Calculated properties

AM05 predicts that hexagonal ordered AgIn₀.₅Ga₀.₅O₂ (P6̄m2) (remark: doubtful) has a directional harmonic mean hole mass ⟨1/m_h*⟩⁻¹ of 1.439 m0.

HSE06@PBE gives monoclinic zinc metasilicate (C2/m) a calculated band-gap energy of 4.4 eV.

GGA-PBE gives orthorhombic ordered InTe₀.₅S₀.₅ (Fmmm) (remark: without LO-TO splitting) a highest phonon wavenumber at q = 0 (without LO–TO splitting) of 296 1/cm.

GGA-PBEsol predicts that cubic GeZrO₃ (Pm3̄m) has a ρ of 5.183 g/cm^3, an average nearest-neighbor distance ⟨d_NN⟩ of 2.209 Å, a lattice parameter along the a axis of 4.079 Å and a mean distance between the zirconium site and the 6 closest atoms of 2.040 Å.

GGA-PBEsol predicts that rhombohedral AuAgIn₆ (R3̄m) (remark: doubtful) has a DOS near E_F (about ±0.2 eV) of 0.409 states/eV per atom.

PET-MAD-S 1.6 (machine-learned potential) gives tetragonal Cs₂AgYCl₆ (P4/mmm) a min. optical phonon freq. at Γ (imag. as negative) of 28.59 1/cm.

WC gives orthorhombic ordered Ba₀.₅Sr₀.₅ZrO₃ (Amm2) (+3% biaxial strain in the (010) plane, other dimensions held) a calculated band-gap energy of 3.0 eV.

GGA-PBEsol gives zinc-blende AlAs (F-43m) (-1.5% biaxial strain in the (110) plane) a ρ of 3.766 g/cm^3, an average nearest-neighbor distance ⟨d_NN⟩ of 2.437 Å, a minimum first-shell coordination distance d_min of Al of 2.437 Å, a maximum first-shell bond length around aluminum of 2.452 Å and an ε_zz (z normal to the (110) plane) of 1.022 %. In experiments on unstrained AlAs (zincblende, F-43m), the density is 3.7 g/cm³ (298 K).

DFT-LDA predicts that orthorhombic copper silver selenide (Cmcm) (at 5 GPa) has a calculated band-gap energy of 0.0 eV.

GGA-PBE gives tetragonal Ho₂Ni₂Sn (P4/mbm) a lattice parameter along the a axis of 7.334 Å and a lattice constant c of 3.633 Å. Experimentally, it has a = 7.293 Å (X-ray diffraction).

MACE-MPA-0 (machine-learned potential) gives tetragonal NiAuPb₄ (I422) a formation enthalpy of 0.0 eV per atom.

r²SCAN predicts that tetragonal CsKMnF₄ (I4mm) has a magnetic moment per atom of 0.7 μB per atom.

GGA-PBE gives monoclinic Pb₃Ti₂SnO₉ (Pm) (+1.6% uniaxial strain along [010]) (remark: doubtful) a conduction-band effective mass of 1.44 m0.

GGA-PBEsol gives rhombohedral CdInAlO₄ (R3m) a lattice parameter along the a axis of 3.321 Å, a lattice constant c of 27.00 Å, a ρ of 6.149 g/cm^3, an average nearest-neighbor distance ⟨d_NN⟩ of 1.997 Å, a minimum first-shell coordination distance d_min of Al of 1.844 Å and a maximum first-shell bond length around aluminum of 1.918 Å.

GGA-PBE gives trigonal ordered ReS₀.₅Se₁.₅ (P3̄m1) (remark: doubtful: it includes the strain energy of another functional's geometry) a formation enthalpy of -0.1 eV per atom.

GGA-PBEsol gives cubic Au₂CoSn (Fm3̄m) (remark: not the ground state) a ρ of 14.25 g/cm^3, an average nearest-neighbor distance ⟨d_NN⟩ of 2.786 Å, a lattice parameter along the a axis of 6.435 Å and a mean distance between the cobalt site and the 8 closest atoms of 2.786 Å.

GGA-PBE predicts that tetragonal Ge₂HfNbO₆ (P4/mmm) has a formation enthalpy of -2.0 eV per atom.

GFN1-xTB (tight binding) predicts that rutile titania (P4₂/mnm) (-3% biaxial strain in the (001) plane) has a conduction-band effective mass of 1.03 m0. In the lab, unstrained TiO2 (anatase, I41/amd) shows an electron mass of 1 m_e (single crystal).

MACE-MPA-0 (machine-learned potential) predicts that tetragonal AuCuAl₄ (I422) (-1% uniaxial strain along [001]) has a volume of 16 Å3/atom.

DFT-LDA gives hexagonal LaVSe₄ (P6̄m2) a DOS spin polarization near E_F of 99.19 % and a maximum local spin moment of 1.840 μB.

GGA-PBE predicts that trigonal In₂NAs (P3m1) (+0.5% biaxial strain in the (0001) plane) has a calculated band-gap energy of 0.0 eV.

GW (G₀W₀@PBE) predicts that rhombohedral ordered GaTe₀.₅Se₀.₅ (R3m) has a calculated band-gap energy of 0.8 eV. In the lab, GaTe0.5Se0.5 (alloy, monoclinic, C2/m) shows a band gap of 1.8 eV (nanostructure, photoluminescence).

GLLB-SC predicts that trigonal ordered Mg₀.₂₅Cd₀.₇₅O (P3m1) (+0.5% uniaxial strain along [0001]) has a calculated band-gap energy of 1.4 eV.

r2SCAN+D3(BJ) predicts that tetragonal Sn₅MgO₆ (P4mm) (+1.6% biaxial strain in the (001) plane, other dimensions held) has a calculated smallest direct gap of 1.694 eV.

rev-vdW-DF2 gives trigonal NbWS₂Se₂ (P3m1) a formation enthalpy of -0.9 eV per atom.

revPBE predicts that RhBi2 (P21/c) has a volume of 26 Å3/atom. When it is measured, the volume is 24.14 Å³/atom (diffraction).

GGA-PBE gives monoclinic InGaAl₄N₆ (Cm) (remark: doubtful) a directional harmonic mean hole mass ⟨1/m_h*⟩⁻¹ of 0.869 m0.

GGA-PBE gives tetragonal CaOsO₃ (I4/mcm) (+0.75% uniaxial strain along [110]) a calculated band-gap energy of 0.0 eV.

MACE-MPA-0 (machine-learned potential) gives cubic indium monosulfide (Fm3̄m) (on the lattice of InSe) a bulk modulus K of 41 GPa.

optB88-vdW predicts that a nanosheet of MoReSe₄ has a DOS near E_F (about ±0.2 eV) of 0.480 states/eV per atom.

GGA-PBEsol predicts that cubic PtNiSi (F4̄3m) has a min. optical phonon freq. at Γ (imag. as negative) of 209.9 1/cm.

r2SCAN+D3(BJ) predicts that trigonal TaMoS₂Te₂ (P3m1) has a DOS near E_F (about ±0.2 eV) of 0.532 states/eV per atom.